{"compound": "orthorhombic Ir4AgCu", "space_group": "Amm2", "system": "uniaxial strain ∥ [010]: -2.4%", "method": "DFT-LDA", "calculated band gap [eV]": 0.0}
{"compound": "triclinic C12H12F4CuN2", "space_group": "P-1", "method": "HSE06+D3(BJ)", "calculated band gap [eV]": 3.2}
{"compound": "cubic LiAg2", "space_group": "Fd-3m", "method": "HSE03", "calculated band gap [eV]": 0.0}
{"compound": "IrI3", "space_group": "R-3", "method": "HSE06 hybrid DFT", "calculated band gap [eV]": 2.3, "measured": "IrI3 (C2/m): band gap = 1.49 eV (powder, 295 K, diffuse reflectance)"}
{"compound": "triclinic H3S2", "space_group": "P1", "method": "rev-vdW-DF2", "calculated band gap [eV]": 3.4}
{"compound": "trigonal Ge8SiC7", "space_group": "P3m1", "system": "(0001)-plane biaxial strain: +0.8%", "method": "r2SCAN meta-GGA", "calculated band gap [eV]": 0.0}
{"compound": "tetragonal Co3Ni", "space_group": "P4/mmm", "method": "r2SCAN meta-GGA", "calculated band gap [eV]": 0.0}
{"compound": "monoclinic Ca2CoBiO6", "space_group": "C2/m", "method": "HSE06 hybrid DFT", "calculated band gap [eV]": 2.1}
{"compound": "Mn2Hg2STe3", "space_group": "R3m", "method": "DFT (PBEsol)", "remark": "not the ground state", "calculated band gap [eV]": 0.0}
{"compound": "tetragonal NbAg3", "space_group": "P4/nmm", "system": "uniaxial strain ∥ [001]: -0.5%", "method": "r2SCAN meta-GGA", "calculated band gap [eV]": 0.0}
{"compound": "triclinic C12H14Cl4N4O2Pt", "space_group": "P-1", "system": "pressurized to 3 GPa", "method": "HSE06+D3(BJ)", "calculated band gap [eV]": 2.8}
{"compound": "Zr3TiNb2Ge4", "space_group": "Amm2", "method": "HISS+SOC", "calculated band gap [eV]": 0.0}
{"compound": "monoclinic ordered Sr0.5Ca0.5PbTe2", "space_group": "P2/m", "method": "GW (G0W0 from PBEsol)", "calculated band gap [eV]": 2.0}
{"compound": "triclinic C10H18Br2N4O2Sn", "space_group": "P-1", "method": "GAM", "calculated band gap [eV]": 3.7}
{"compound": "orthorhombic ordered CdS0.6Te0.4", "space_group": "Imm2", "system": "(010)-plane biaxial strain: +0.75%", "method": "DFT (PBEsol)", "calculated band gap [eV]": 0.2, "measured": "CdS0.6Te0.4 (alloy): optical gap = 1.54 eV (film, direct allowed transition, Tauc plot)"}
{"compound": "W3N", "space_group": "P6322", "method": "r2SCAN-L", "calculated band gap [eV]": 0.0}
{"compound": "trigonal ScAl3S4F4", "space_group": "P3m1", "system": "constrained to the Al3GaS4F4 lattice", "method": "HSEsol", "calculated band gap [eV]": 4.7}
{"compound": "triclinic ordered Hf0.5Ti0.5MoO5", "space_group": "P-1", "system": "uniaxial strain ∥ [001]: +2.4%", "method": "HLE17", "calculated band gap [eV]": 2.1}
{"compound": "tetragonal Cu8Al", "space_group": "I4/mmm", "method": "HISS", "calculated band gap [eV]": 0.0}
{"compound": "orthorhombic Ba2SrY3Ag3Al3", "space_group": "Imm2", "method": "HSE12", "calculated band gap [eV]": 0.0}
{"compound": "monoclinic AgCNS", "system": "(100)-plane biaxial strain: -0.5%", "method": "vdW-DF2", "calculated band gap [eV]": 2.4, "measured": "AgCNS (C2/c): band gap = 3.4 eV (powder, nanostructure, diffuse reflectance)"}
{"compound": "Mg3TaSe4", "space_group": "Cmmm", "method": "DFT (PBEsol)", "calculated band gap [eV]": 0.0}
{"compound": "1T-HfSe2", "space_group": "P-3m1", "system": "+3% uniaxial strain along [0001]", "method": "MN12-SX", "calculated band gap [eV]": 1.3, "measured": "unstrained HfSe2 (P-3m1): band gap = 1.13 eV"}
{"compound": "tetragonal CaSnN2", "space_group": "P4/nmm", "system": "constrained to the CaZrN2 lattice", "method": "HSE06 hybrid DFT", "calculated band gap [eV]": 1.6, "measured": "unstrained CaSnN2 (R-3m): band gap = 2.3 eV (UV-vis diffuse reflectance)"}
{"compound": "trigonal W2MnTe4Se2", "space_group": "P3m1", "method": "HSE06 hybrid DFT", "remark": "not the ground state", "calculated band gap [eV]": 0.0}
{"compound": "cubic K2SnCl6", "space_group": "Fm-3m", "system": "-1% biaxial strain in the (001) plane", "method": "DFT (PBEsol)", "calculated band gap [eV]": 2.3}
{"compound": "monoclinic Li2HgSiSSe3", "space_group": "Cm", "system": "Cm-ordered, unlike-pair fraction 50%", "method": "vdW-DF2", "calculated band gap [eV]": 1.9}
{"compound": "orthorhombic ordered HgSe0.6Te0.4", "space_group": "Imm2", "system": "pressurized to 2 GPa", "method": "r2SCAN meta-GGA", "calculated band gap [eV]": 0.0}
{"compound": "tetragonal Ir2CoPt", "space_group": "P4mm", "system": "↑↑ spin arrangement", "method": "DFT (PBEsol)", "calculated band gap [eV]": 0.0}
{"compound": "tetragonal ordered Cd0.5Hg0.5Se", "space_group": "P4/mmm", "system": "pressurized to 1 GPa", "method": "r2SCAN meta-GGA", "calculated band gap [eV]": 0.0}
{"compound": "triclinic Li4H16Sb3PC4O12", "space_group": "P1", "system": "constrained to the Li4H16As3PC4O12 lattice", "method": "HSE06+D3", "calculated band gap [eV]": 5.3}
{"compound": "monoclinic C38H22", "space_group": "P2_1/c", "system": "pressurized to 1 GPa", "method": "TASK", "calculated band gap [eV]": 1.5}